Calculated properties

| Crystal | Space group | System | Functional | Remark | Result | expt. |
|---|---|---|---|---|---|---|
| In4SeS3 | Cm | +1% biaxial strain in the (100) plane | rVV10 | - | volume 28.7 Å³ per atom | - |
| WRuPtNi | I-4m2 | - | PBEsol | - | bulk modulus 311 GPa | - |
| La2Ir | Pnnm | - | BEEF-vdW | - | formation energy -0.60 eV per atom | - |
| SrCaO4 | P2/c | - | HSE06 | - | formation energy -1.95 eV per atom | - |
| Rb2NiBr5 | I4mm | on the lattice of Cs2NiBr5 | SevenNet-l3i5 (machine-learned potential) | without LO-TO splitting | highest zone-center phonon frequency 216 cm⁻¹ | - |
| CaAu2SiSTe3 | Cm | - | r²SCAN+D3(BJ)-ATM | without LO-TO splitting | highest zone-center phonon frequency 521 cm⁻¹ | - |
| ilmenite MgTiO3 | - | - | HSE06 | - | theoretical band gap 5.24 eV | band gap = 3.7 eV (geikielite) |
| Hf3ZrSn2C2 | P3m1 | - | r2SCAN | - | formation energy -0.88 eV per atom | - |
| Ni5Ag | P4/mmm | on the lattice of Pd5Ag | PBEsol+DMFT | doubtful: a control may not isolate what it is meant to, or may not be quite as described | largest lasting moment of a d shell in the paramagnet 0.705 μB; largest instantaneous moment of a d shell 1.054 μB; mass enhancement of the quasiparticles 3.739 | - |
| chalcopyrite LiInTe2 | - | +1.6% biaxial strain in the (110) plane | r2SCAN | - | energy relative to the unstrained cell 2.576 meV/atom; mean in-plane stress, positive in tension 0.764 GPa | - |
| Mg4PdGa | I422 | - | r2SCAN | without LO-TO splitting | highest zone-center phonon frequency 269 cm⁻¹ | - |
| rock-salt GaN | Fm-3m | -2% biaxial strain in the (111) plane | PBEsol | without LO-TO splitting | highest zone-center phonon frequency 286 cm⁻¹ | unstrained GaN (F-43m): highest zone-centre phonon = 552 cm⁻¹ |
| Nb5Ge | P2/m | - | PBEsol | - | density of states within about 0.4 eV of the Fermi level 0.848 states/eV per atom | - |
| BaCaSi4 | C2221 | - | r2SCAN | - | density 3.418 g/cm³; mean distance to the nearest neighbour 2.658 Å; lattice constant a 9.180 Å; lattice constant b 9.346 Å; lattice constant c 6.563 Å; mean distance from Ba to its 8 nearest neighbours 3.345 Å | - |
| W3Hg | Pm-3n | on the lattice of Ta3Hg | rMS-RPBEl | - | density of states within about 0.2 eV of the Fermi level 0.401 states/eV per atom | - |
| FeMoAl | P-3m1 | - | EAM (force field) | not the ground state; doubtful: it relaxed to a cell whose proportions differ from the given one's by over 8% | volume 14.6 Å³ per atom | - |